Q: What does r2SCAN+rVV10 give for CoScTe in #216?
A: The volume per atom is 18.0 Å³/atom.

Task: estimate the r2SCAN result for SrAu2SnS4 in I222.
Answer: volume per atom 25.8 Å³/atom

Q: What does HSE06+D3 give for CuGeAsTe in #160?
A: The volume per atom is 23.5 Å³/atom.

Task: estimate the r2SCAN result for Sc35GaSb18P18 in P3m1 (no spin).
Answer: volume per atom 22.0 Å³/atom

Task: estimate the r2SCAN result for TcCo$_{2}$In$_{8}$ in #65.
Answer: volume per atom 21.9 Å³/atom

Q: What does r2SCANh give for Ca$_{7}$Pd$_{8}$GeTe$_{8}$O$_{48}$ in #143?
A: The volume per atom is 12.8 Å³/atom.

Q: What does r2SCAN give for ordered Hf$_{0.5}$Ti$_{0.5}$N in #166?
A: The volume per atom is 10.6 Å³/atom.

Task: estimate the r2SCAN result for Ho5SiS4 in I4/m.
Answer: volume per atom 21.4 Å³/atom

Task: estimate the r2SCAN result for Zn$_{3}$InAlO$_{6}$ in #160.
Answer: volume per atom 11.4 Å³/atom

Task: estimate the r2SCAN result for Mo$_{3}$Rh$_{4}$ in #63.
Answer: volume per atom 14.3 Å³/atom

Task: estimate the PBE0 result for BeTiF$_{6}$ in #225 (treated as non-magnetic).
Answer: volume per atom 11.7 Å³/atom

Task: estimate the r2SCAN+rVV10 result for K$_{2}$TcBr$_{4}$Cl$_{2}$ in #139.
Answer: volume per atom 28.7 Å³/atom

Q: What does optB86b-vdW give for BiAsTeSe2 in R3m?
A: The volume per atom is 27.6 Å³/atom.

Task: estimate the r2SCAN+rVV10 result for CaCdSiSe4 in Ama2.
Answer: volume per atom 25.4 Å³/atom

Q: What does r2SCAN give for Mn$_{5}$Al in #10?
A: The volume per atom is 14.2 Å³/atom.

Q: What does r2SCANh give for NiAsO4 in I41md?
A: The volume per atom is 9.2 Å³/atom.

Task: estimate the r2SCAN result for Sc$_{4}$GeTe$_{3}$ in #194.
Answer: volume per atom 24.6 Å³/atom

Q: What does r2SCAN give for m-HfO$_{2}$ (treated as non-magnetic)?
A: The volume per atom is 11.5 Å³/atom.
In the lab, HfO2 (P21/c) shows a volume of 11.53 Å³/atom (diffraction).

Q: What does rev-vdW-DF2 give for InAsSe$_{3}$ in #36?
A: The volume per atom is 24.9 Å³/atom.

Task: estimate the HSEsol result for Cd3Zn8BeTe12 in P1.
Answer: volume per atom 28.8 Å³/atom

Q: What does r2SCAN+rVV10 give for Sm2Te3 in Pnma?
A: The volume per atom is 31.4 Å³/atom.

Q: What does HSE06 give for Ca$_{3}$Al$_{2}$O$_{6}$ in #148?
A: The volume per atom is 13.8 Å³/atom.
Measurements on Ca3Al2O6 (Pm-3m) find a volume of 13.43 Å³/atom (diffraction).

Q: What does r2SCAN give for BaBPO5 in P3221?
A: The volume per atom is 12.9 Å³/atom.
Experiment gives it a volume of 12.77 Å³/atom (diffraction).

Q: What does r2SCAN give for La$_{2}$ZnGe$_{3}$ in #44?
A: The volume per atom is 23.3 Å³/atom.

Task: estimate the r2SCAN result for Zn3V2TeO10 in P21/c.
Answer: volume per atom 13.6 Å³/atom

Task: estimate the HSE06 result for half-Heusler LiMgAs.
Answer: volume per atom 19.5 Å³/atom

Task: estimate the r2SCAN+rVV10 result for La3Ni4Ga2 in C2/m.
Answer: volume per atom 19.3 Å³/atom
In experiments on it, the volume is 19.89 Å³/atom (diffraction).

Task: estimate the r2SCAN+rVV10 result for InSbTe$_{3}$ in #160.
Answer: volume per atom 32.2 Å³/atom

Task: estimate the r2SCAN result for AgO in #131.
Answer: volume per atom 14.5 Å³/atom
As measured, AgO (C2/c) has a volume of 13.33 Å³/atom (diffraction).

Task: estimate the r2SCAN result for Cs$_{2}$LiNbO$_{4}$ in #36.
Answer: volume per atom 20.4 Å³/atom

Q: What does r2SCAN give for CaZn$_{5}$ in #191?
A: The volume per atom is 17.0 Å³/atom.

Task: estimate the r2SCAN result for spinel MgIn$_{2}$S$_{4}$.
Answer: volume per atom 22.5 Å³/atom
When it is measured, the volume is 21.80 Å³/atom (diffraction).